First-principles data

- IrCoAl2 in #123: DFT-LDA elastic constant C13 161.5 GPa, elastic constant C33 372.4 GPa, elastic constant C44 144.5 GPa, Poisson's ratio (Hill average) 0.267, longitudinal speed of sound in a polycrystal 6.211 km/s, transverse speed of sound in a polycrystal 3.501 km/s
- Al3P2As in #44: r2SCAN+D3(BJ) hole mass (harmonic mean over directions) 0.363 m_e
- rock-salt LaAs in #225, uniaxial strain ∥ [111]: +1%: GGA-PBE volume 29.8 Å³/atom; vs expt.: unstrained LaAs (Fm-3m): volume = 28.72 Å³/atom (diffraction)
- Mg2HgSTe2 in P3m1: RPBE hole mass (harmonic mean over directions) 0.217 m_e
- GaS, 2D form: r2SCAN+D3(BJ) (remark: without LO-TO splitting) top optical phonon 377 cm-1
- AlSb: GGA-PBEsol bulk modulus 54 GPa; vs expt.: bulk modulus = 59.3 GPa (sphalerite, 300 K, from elastic constants, ultrasonic wave propagation)
- Na4BaS2Br2 in #123: PET-MAD-S 1.6 (machine-learned potential) (remark: without LO-TO splitting) top optical phonon 303 cm-1
- SnGeO4 in #65, uniaxial strain ∥ [001]: -1.5%: PET-MAD-S 1.6 (machine-learned potential) lowest optical phonon at the zone centre (negative if imaginary) 126.4 cm⁻¹
- SiGa in P63/mmc: PET-OMAD-S (machine-learned potential) energy of formation 0.28 eV/atom
- LiCdN in #14: GGA-PBEsol volume 13.4 Å³/atom
- GeTiO4 in #186, at the lattice parameters of GeSiO4: r2SCAN meta-GGA mean distance to the nearest neighbour 1.640 Å, mean distance from the Ti site to its 4 nearest neighbours 1.688 Å
- BaFe2P2I2 in #71: GGA-PBEsol (remark: doubtful: the cells may differ in a second way, such as a distortion that only some of them made, so their differences needn't come from the stated change) volume 26.2 Å³/atom
- HfSSe in #156: r2SCAN+D3(BJ) volume 23.6 Å³/atom
- Mn2PBr in #156: rVV10 net moment 0.05 μB/atom
- Y2FeCo3B4 in #21, uniaxial strain ∥ [001]: +3.6%: DFT-LDA density of states within about 0.2 eV of the Fermi level 0.397 states/eV per atom
- La2Mn2O7 in Fd-3m: SevenNet-l3i5 (machine-learned potential) (remark: without LO-TO splitting) top optical phonon 538 cm-1